monoclinic ordered GeSe0.25Te0.75 in C2/m, #12, under an applied pressure of 8 GPa by PBEsol => volume 22 Å³/atom
rhombohedral ordered Ge0.5Sn0.5As in R3m, #160 by PET-OMat-S+D3(BJ) (machine-learned potential) => volume 29 Å³/atom
monoclinic AgAl2Cu in Cm, #8, under uniaxial strain of +1.6% in the [001] direction by PBE => volume 15 Å³/atom
tetragonal NbO6RuSr2 in I4/m, #87, under biaxial strain of +0.8% in the (001) plane by PBEsol => volume 12 Å³/atom
PtAu in P4/mmm, -0.5% biaxial strain in the (110) plane by PBEsol => volume 16 Å³/atom
Lu2Si2O7 in Fd-3m by MACE-MPA-0 (machine-learned potential) => volume 10 Å³/atom; vs measured: Lu2Si2O7 (C2/m): volume 12.51 Å³/atom (293 K, diffraction)
In3GaS6 in R3, -0.75% uniaxial strain along [11-20] by PBE => volume 22 Å³/atom
rhombohedral BaPb3 in R-3m, #166, under uniaxial strain of -1% in the [0001] direction by PET-MAD-S 1.6 (machine-learned potential) => volume 34 Å³/atom
zincblende AsGa in F-43m, #216, under biaxial strain of -0.75% in the (001) plane by rSCAN => volume 23 Å³/atom; vs measured: unstrained AsGa (F-43m): volume 22.59 Å³/atom (diffraction)
monoclinic Ru6Ta5Ti in P2/m, #10, under biaxial strain of -1% in the (010) plane by MACE-MPA-0 (machine-learned potential) => volume 16 Å³/atom
Al2PSb in P-4m2, -1.2% uniaxial strain along [100] by rev-vdW-DF2 => volume 25 Å³/atom
orthorhombic Cd2CuMgO4 in Amm2, #38 by PBE => volume 14 Å³/atom
orthorhombic CoCu2Se4Sn in Fmm2, #42 by PET-OMat-S (machine-learned potential) => volume 23 Å³/atom; vs measured: CoCu2Se4Sn (I-42m): volume 22.72 Å³/atom (diffraction)
hexagonal MoSe4Ta in P-6m2, #187 by PBE+D3(BJ) => volume 21 Å³/atom
tetragonal Co3Fe7NiPd3 in P4mm, #99, under biaxial strain of +2.4% in the (001) plane by PBE => volume 13 Å³/atom
double perovskite Ba2NbO6Sc by RPBE => volume 15 Å³/atom
hexagonal BiCu in P6_3/mmc, #194 by rVV10 => volume 22 Å³/atom
face-centered cubic Co by PBEsol => volume 10 Å³/atom; vs measured: volume 11.13 Å³/atom (diffraction)
monoclinic Ni7PtSi8 in Cm, #8, under uniaxial strain of -3% in the [010] direction by PBE => volume 13 Å³/atom
tetragonal BaO2Sn in P4mm, #99 by LDA => volume 17 Å³/atom
SnBi2S6 in R3, +1% biaxial strain in the (0001) plane by PBE+D3(BJ) => volume 26 Å³/atom
rhombohedral AsClHg2 in R3m, #160 by LDA => volume 29 Å³/atom
tetragonal OZn in P4/nmm, #129 by vdW-DF2 => volume 15 Å³/atom; vs measured: OZn (P63mc): volume 11.90 Å³/atom (293 K, diffraction)
tetragonal AlFeLa2O6 in P4/mmm, #123 by PBEsol => volume 11 Å³/atom